Simulation summary

[rev-vdW-DF2] ordered Cd0.5Zn0.5Se [P-4m2, No. 115] (remark: without LO-TO splitting): highest phonon wavenumber at q = 0 (without LO–TO splitting) = 182 cm^-1
[PBEsol] greenockite (CdS), uniaxially strained by +2% along [11-20] (remark: without LO-TO splitting): highest phonon wavenumber at q = 0 (without LO–TO splitting) = 296 cm^-1; vs observed: CdS (F-43m): highest zone-centre phonon = 246 cm⁻¹ (film, 4.1 nm, 100 K, in situ resonant Raman)
[r²SCAN] Hg1 Mg1 Te4 Zn2 [P-4m2, No. 115], uniaxially strained by -1.5% along [100] (remark: without LO-TO splitting): highest phonon wavenumber at q = 0 (without LO–TO splitting) = 286 cm^-1
[PET-OMat-S (machine-learned potential)] PtPdNi2 [I-4m2] (remark: without LO-TO splitting): highest phonon wavenumber at q = 0 (without LO–TO splitting) = 228 cm^-1
[SevenNet-l3i5 (machine-learned potential)] tetragonal SiS2 [I-42d], -4.5% uniaxial strain along [100], other dimensions held (remark: without LO-TO splitting): highest phonon wavenumber at q = 0 (without LO–TO splitting) = 518 cm^-1; vs observed: unstrained SiS2 (bulk chain structure of edge-sharing tetrahedra, Ibam): highest zone-centre phonon = 630 cm⁻¹ (Raman)
[PET-OMat-S (machine-learned potential)] Cd2 Mg1 S1 Se2 [P-3m1, No. 164], at the lattice parameters of MgPb2SSe2 (remark: without LO-TO splitting): highest phonon wavenumber at q = 0 (without LO–TO splitting) = 209 cm^-1
[PET-OMat-S (machine-learned potential)] cuprite (Cu2O), +1.5% shear deformation between [001] and [110] (remark: without LO-TO splitting): highest phonon wavenumber at q = 0 (without LO–TO splitting) = 619 cm^-1; vs observed: unstrained Cu2O (Pn-3m): highest zone-centre phonon = 79 meV (Γ4- (Γ15-) mode)
[PBE] In3 N1 P2 [P3m1, No. 156] (remark: without LO-TO splitting): highest phonon wavenumber at q = 0 (without LO–TO splitting) = 472 cm^-1
[PBE] trigonal Te [P3221] (remark: without LO-TO splitting): highest phonon wavenumber at q = 0 (without LO–TO splitting) = 129 cm^-1; vs observed: highest zone-centre phonon = 141 cm⁻¹ (Raman at room temperature)
[PBEsol] rock-salt ZrN [Fm-3m] (remark: without LO-TO splitting): highest phonon wavenumber at q = 0 (without LO–TO splitting) = 501 cm^-1
[r²SCAN] ordered InSe0.75S0.25 [Pm-3m, No. 221], uniaxially strained by -1.5% along [111] (remark: without LO-TO splitting): highest phonon wavenumber at q = 0 (without LO–TO splitting) = 154 cm^-1
[revTPSS] CsCl-type RuAl, biaxial ε∥ = -1.2%, (001) plane (remark: without LO-TO splitting): highest phonon wavenumber at q = 0 (without LO–TO splitting) = 339 cm^-1